Computed values

## Mo<sub>2</sub>NbZr (Fm-3m)
MACE-MPA-0 (machine-learned potential) results
incompressibility: 206 GPa

## BeO<sub>4</sub>W (F-43m)
DFT (r2SCAN) results
incompressibility: 88 GPa

## ordered BaSe<sub>0.25</sub>S<sub>0.75</sub> (Pm-3m)
PET-OMAD-S (machine-learned potential) results
incompressibility: 44 GPa

## Si
DFT-PBEsol results
incompressibility: 94 GPa
experimental value: bulk modulus = 100 GPa (cubic)

## rock-salt ScAs (Fm-3m)
MACE-MPA-0 (machine-learned potential) results
incompressibility: 83 GPa

## C<sub>2</sub>TiV (P4/mmm)
DFT (r2SCAN) results
incompressibility: 290 GPa

## CaI<sub>2</sub> (Pnnm)
PET-OMAD-S (machine-learned potential) results
incompressibility: 18 GPa

## Os (P6<sub>3</sub>/mmc), at 3 gigapascals
PET-OMAD-S (machine-learned potential) results
incompressibility: 388 GPa
experimental value: Os (P63/mmc) at ambient pressure: bulk modulus = 412 GPa

## CsCl-type MgY
DFT-PBEsol results
incompressibility: 43 GPa
experimental value: bulk modulus = 42 GPa (Voigt average from measured stiffnesses)

## N<sub>4</sub>TiY<sub>3</sub> (Pm-3m)
DFT-PBEsol results
incompressibility: 190 GPa

## Bi<sub>2</sub>CaMg<sub>2</sub> (P-3m1), at 2 gigapascals
PET-OMAD-S (machine-learned potential) results
incompressibility: 46 GPa
experimental value: Bi2CaMg2 (P-3m1) at ambient pressure: bulk modulus = 37 GPa (synchrotron XRD in a diamond anvil cell)

## YTlSe2 (R-3m)
DFT-PBEsol results
incompressibility: 45 GPa

## fcc Ca, at 6 gigapascals
DFT-PBEsol results
incompressibility: 35 GPa
experimental value: Ca (fcc, Fm-3m) at ambient pressure: bulk modulus = 17 GPa

## Ru3Al (Immm)
PET-OMat-S (machine-learned potential) results
incompressibility: 243 GPa

## C<sub>2</sub>HfNb (P4/mmm)
DFT-PBEsol results
incompressibility: 288 GPa

## CNVW (R3m)
DFT-PBEsol results
incompressibility: 300 GPa

## Br<sub>2</sub>Ca (Fm-3m)
DFT-PBEsol results
incompressibility: 36 GPa

## RbLaS2 (R-3m)
PET-OMAD-S (machine-learned potential) results
incompressibility: 33 GPa

## C<sub>2</sub>PSc<sub>2</sub> (I4/mmm)
PET-OMAD-S (machine-learned potential) results
incompressibility: 147 GPa

## Mg4NiAg3Sb4 (P-43m)
PET-OMAD-S (machine-learned potential) results
incompressibility: 67 GPa

## ZrScNi4Si4 (Cmmm)
DFT-PBEsol results
incompressibility: 172 GPa

## Hf2ZrNbN4 (I-4m2)
SevenNet-l3i5 (machine-learned potential) results
incompressibility: 272 GPa

## ordered PbSe<sub>0.5</sub>S<sub>0.5</sub> (P4/mmm)
DFT-PBEsol results
incompressibility: 56 GPa

## Al<sub>2</sub>AsGaP<sub>2</sub> (I-4m2)
GFN1-xTB (tight binding) results
incompressibility: 68 GPa